cubic perovskite PbGeO3 by DFT-r2SCAN → incompressibility 193 GPa; vs experimental value: bulk modulus 196 GPa (powder, Birch-Murnaghan fit to diamond-anvil-cell P-V data)
monoclinic Ga2Al4O9 in C2/m, no. 12 by DD-r2SCANH with spin-orbit coupling → DD-r²SCANH direct–fundamental gap difference E_g,dir − E_g 0.10 eV
monoclinic Cr3ReO8 in P2/m, no. 10 by DFT-r2SCAN → net magnetic moment μ 0.75 Bohr magnetons per atom
CsFeO2 in I-42d by r2SCAN linear response, Monte Carlo → antiferromagnetic ordering temperature T_N from linear-response exchange parameters 1056 K
cubic Ra2NiRhO6 in Fm-3m, no. 225 by r2SCAN+U → computed bandgap energy 0.54 eV
monoclinic Cs2Al2TeSe3 in C2/c, no. 15 by HSEsol → computed bandgap energy 2.77 eV
tetragonal CsK4AuSn4 in I-4, no. 82 by DFT-r2SCAN → computed bandgap energy 1.10 eV
tetragonal Ba3Mn2Fe2O8 in P-4, no. 81 by DFT-r2SCAN → E_f -2.25 eV per atom